formula  symmetry  system  lab value  theory  remark  result
MAX-phase V2GeC  -  -  -  RPBE  -  isotropic shear modulus 97.8 GPa; isotropic Young's modulus 247 GPa; isotropic Poisson's ratio 0.261; elastic constant C11 282 GPa; elastic constant C12 111 GPa; elastic constant C13 123 GPa
Li3N  P6/mmm  on the r2SCAN structure  -  r2SCANh  -  theoretical least direct gap 2.27 eV
Sn3Ce  Pm-3m  -  volume 26.14 Å³/atom (diffraction)  rev-vdW-DF2  -  volume 25.9 Å³/atom
jacobsite (Fe2MnO4)  -  -  formation enthalpy -1226.3 kJ/mol (298 K)  r2SCANh  -  energy of formation -1.93 eV/atom
NaSb  P21/c  -  volume 29.80 Å³/atom (diffraction)  r²SCAN  -  volume 29.7 Å³/atom
Eu3Sb4S9  Pnma  -  -  GGA-PBEsol  -  spin moment of Eu 6.69 μB
UB4  P4/mbm  -  -  r2SCAN+rVV10  in its own antiferromagnetic order  net moment 0.00 μB/atom
wurtz-kesterite SnZnLi2Se4  -  -  -  HSE06, corrected for spin-orbit coupling  -  energy of formation -0.94 eV/atom